BaAlSiH in P3m1, #156, -2.4% [0001] uniaxial strain, lateral dimensions fixed
functional: PBE0@PBE
theoretical energy gap: 1.67 eV

Ti₂RuAl₅ in P4/mmm, #123
functional: DFT-PBEsol
lowest zone-centre optic mode frequency (negative when imaginary): 86.35 cm^-1

L12 TiPd₃ in Pm3̄m, #221, fixed TiZn₃ cell
functional: DFT-PBEsol
remark: without LO-TO splitting
highest phonon wavenumber at q = 0 (without LO–TO splitting): 225 cm^-1

ScAuGa in P6₃mc, #186
functional: PET-OMat-S (machine-learned potential)
compression modulus: 95 GPa

CaZn2Sb2 in P-3m1, -1.5% biaxial strain in the (0001) plane
functional: DFT (LDA)
DOS near EF (about ±0.2 eV): 0.021 states/eV per atom
strain energy Es: 3.668 meV/atom
mean biaxial stress (tension positive): -1.725 GPa

K2NiF4-type Ba₂SnO₄, at p = 3 GPa
functional: PBE0@PBE
theoretical smallest direct gap: 5.725 eV

ZnSiN₂ in P3m1, #156
functional: DFT-PBEsol
compression modulus: 184 GPa

ordered Cd₀.₅Zn₀.₅S in P4̄m2, #115, (001) plane strained biaxially by -2.4%
functional: RPBE
volume per atom: 23.3 Å³ per atom

ordered Si₀.₅Sn₀.₅ in P6₃mc, #186, (0001) plane strained biaxially by +0.75%
functional: AM05
strain energy Es: 1.075 meV/atom
mean biaxial stress (tension positive): 0.973 GPa

Sc₂Co in I4/mcm, #140, fixed Ta₂Co cell
functional: DFT-r2SCAN
ρλ product along [001]: 19.13 10⁻¹⁶ Ω m²

HfSiC₂ in P4̄m2, #115, (001) plane strained biaxially by -1%
functional: DFT-PBE
volume per atom: 13.2 Å³ per atom

cubic K₂SiF₆
functional: GW (G0W0 from PBE)
theoretical smallest direct gap: 11.96 eV
expt.: optical gap 9.6 eV (powder, 7.3 K, exciton peak in synchrotron VUV luminescence excitation spectrum)

HfSnO₄ in I4₁/amd, #141
functional: PBE0@PBE
theoretical energy gap: 4.93 eV

NiAs-type ZrTe
functional: DFT-r2SCAN
volume per atom: 24.1 Å³ per atom
expt.: volume 22.49 Å³/atom (diffraction)

3C-SiC, (110) plane strained biaxially by +3%
functional: GLLB-SC
theoretical energy gap: 2.20 eV
expt.: unstrained SiC (3C, F-43m): band gap 2.39 eV

antifluorite Rb₂Te
functional: DFT-PBEsol
density: 3.307 g cm⁻³
average nearest-neighbour interatomic distance: 3.651 Å
lattice parameter along the a axis: 8.433 Å
mean bond length between the Rb site and its 4 nearest neighbours: 3.651 Å
expt.: a = 8.49 Å (powder); Rb2Te (phase not stated): density 3.62 g/cm³ (pycnometric)